Computed values

zinc aluminum selenide [#111], -0.75% axial strain in the [110] direction
functional: HSE06
average volume per atom: 23.9 Å³ per atom
expt.: unstrained ZnAl2Se4 (I-4): volume 23.58 Å³/atom (diffraction)

Ag3Si [P63/mmc]
functional: PBEsol
average volume per atom: 16.1 Å³ per atom

calcium magnesium bismuth iodide (CaMgBiI) [#166]
functional: vdW-DF3-opt1
average volume per atom: 33.5 Å³ per atom

copper titanium fluoride (Cu$_{2}$TiF$_{6}$) [#162]
functional: LDA+U
average volume per atom: 11.3 Å³ per atom

Ta [Im-3m], -1% uniaxial strain along [001]
functional: PBEsol
average volume per atom: 17.6 Å³ per atom
expt.: unstrained Ta (Im-3m): volume 18.06 Å³/atom (diffraction)

SnSi3C2Ge2 [Pmm2]
functional: HSE06
average volume per atom: 16.3 Å³ per atom

C54 titanium disilicide [#70], biaxially strained by +1% in the (010) plane
functional: LDA
average volume per atom: 13.8 Å³ per atom
expt.: unstrained TiSi2 (Fddd): volume 14.14 Å³/atom (diffraction)

InB$_{3}$N$_{4}$ [#215]
functional: PBEsol
average volume per atom: 8.0 Å³ per atom

A15 Mo3Ge [Pm-3n]
functional: PBEsol
average volume per atom: 14.8 Å³ per atom

magnesium metastannate [#62]
functional: SevenNet-l3i5 (machine-learned potential)
average volume per atom: 11.4 Å³ per atom

cesium scandium sulfide (CsScS$_{2}$) [#194], -4.5% axial strain in the [1$\bar{1}$00] direction
functional: PBEsol
average volume per atom: 24.3 Å³ per atom

Cs3Au2Cl2Br3 [I4/mmm]
functional: PBEsol
average volume per atom: 35.3 Å³ per atom

scandium(III) nitride [#187]
functional: PET-OMAD-S (machine-learned potential)
average volume per atom: 11.4 Å³ per atom
expt.: ScN (Fm-3m): volume 11.39 Å³/atom (diffraction)

PdAl4Si [P4/mmm]
functional: r2SCAN
average volume per atom: 17.4 Å³ per atom

Sb3S2 [R-3m]
functional: PET-OMAD-S (machine-learned potential)
average volume per atom: 24.8 Å³ per atom

cobalt silver telluride (CoAgTe$_{4}$) [#10]
functional: LDA
average volume per atom: 24.0 Å³ per atom

Cu$_{2}$BeGeSe$_{4}$ [#82]
functional: OFR2
average volume per atom: 20.0 Å³ per atom

Sn$_{2}$HfS$_{3}$Se$_{3}$ [#146]
functional: rVV10
average volume per atom: 25.4 Å³ per atom

Rb2KAlF6 [P-3m1]
functional: PBEsol
average volume per atom: 20.5 Å³ per atom

Pt6SnPb5 [R32], -1.5% biaxial strain in the (0001) plane
functional: r2SCAN+SOC
average volume per atom: 21.4 Å³ per atom

Ge$_{2}$Si [#44], -3% axial strain in the [001] direction
functional: TM
remark: doubtful: the cell isn't fully relaxed
average volume per atom: 21.2 Å³ per atom

V-Mo-Cu-Al compound VMoCu$_{2}$Al$_{2}$ [#99]
functional: r2SCAN+SOC
average volume per atom: 13.7 Å³ per atom

tantalum tetratelluride [#124], +0.8% axial strain in the [001] direction
functional: optB88-vdW
average volume per atom: 31.3 Å³ per atom
expt.: unstrained TaTe4 (P4cc): volume 28.89 Å³/atom (diffraction)

NaCdBi [F-43m]
functional: PET-MAD-S 1.6 (machine-learned potential)
average volume per atom: 29.7 Å³ per atom